{"compound": "WNbS2Te2", "space_group": "No. 187", "method": "PBE+D3(BJ)", "N(E) within ~0.2 eV of E_F [states/eV per atom]": 0.663}
{"compound": "Ni6InSn", "space_group": "P4/mmm", "method": "MACE-MPA-0 (machine-learned potential)", "ΔE_f [eV per atom]": -0.1}
{"compound": "mercury sulfide (HgS)", "space_group": "No. 186", "system": "under biaxial strain of +1.5% in the (0001) plane", "method": "Stillinger-Weber (force field)", "frequency of the lowest Γ-point optical mode (negative values denote imaginary frequencies) [cm-1]": 38.09}
{"compound": "Pb2HfTiO6", "space_group": "No. 160", "method": "DFT (PBEsol)", "longitudinal acoustic velocity (polycrystalline average) [km/s]": 4.658, "speed of sound (shear waves, polycrystal) [km/s]": 2.172, "θ_D^el [K]": 308.8}
{"compound": "CuCoAl2", "space_group": "P4/mmm", "system": "on the lattice of TiCoAl2", "method": "DFT (PBEsol)", "remark": "doubtful", "net magnetization [μB/atom]": 0.0}
{"compound": "AlScInN3", "space_group": "P3m1", "method": "DFT (PBE)", "crystal density [g/cm3]": 5.747, "nearest-neighbor distance averaged over all atoms [Å]": 2.190, "a-axis lattice constant [Å]": 3.151, "unit-cell parameter c [Å]": 7.689, "mean Al-site bond distance (CN = 6) [Å]": 2.135}
{"compound": "In2GaAlN4", "space_group": "No. 8", "method": "AM05", "volume [Å^3/atom]": 13}
{"compound": "CaCO3", "space_group": "Pnma", "method": "MACE-MPA-0 (machine-learned potential)", "volume [Å^3/atom]": 13, "expt.": "volume = 11.35 Å³/atom (diffraction)"}
{"compound": "WMoN2", "space_group": "No. 25", "system": "under biaxial strain of +1% in the (001) plane", "method": "DFT (PBEsol)", "volume [Å^3/atom]": 10}
{"compound": "YBO3", "space_group": "Pm-3m", "method": "HSE06@PBE", "calculated electronic band gap [eV]": 4.7}
{"compound": "AlGaCO", "space_group": "R3m", "system": "at 5 GPa", "method": "DFT (PBEsol)", "volume [Å^3/atom]": 11}
{"compound": "HfZr4N5", "space_group": "No. 12", "system": "under +3% shear between [010] and [100]", "method": "MACE-MPA-0 (machine-learned potential)", "energy relative to the unstrained structure [meV per atom]": 5.558, "shearing stress [GPa]": 4.904}
{"compound": "Hf4TiN5", "space_group": "No. 139", "method": "revTPSS", "N(E) within ~0.2 eV of E_F [states/eV per atom]": 0.341}
{"compound": "Si4Ge3C", "space_group": "No. 215", "method": "DFT (PBEsol)", "a-axis lattice constant [Å]": 5.234, "crystal density [g/cm3]": 3.963, "nearest-neighbor distance averaged over all atoms [Å]": 2.143, "distance from germanium to the closest atom in its first coordination shell [Å]": 2.364, "distance from Ge to its farthest first-shell neighbor [Å]": 2.364}
{"compound": "Zr2Ag", "space_group": "No. 139", "method": "DFT (PBE)", "remark": "doubtful: it includes the strain energy of another functional's geometry", "ΔE_f [eV per atom]": -0.1}
{"compound": "KBiZr2O6", "space_group": "No. 121", "method": "HSEsol", "calculated electronic band gap [eV]": 3.4}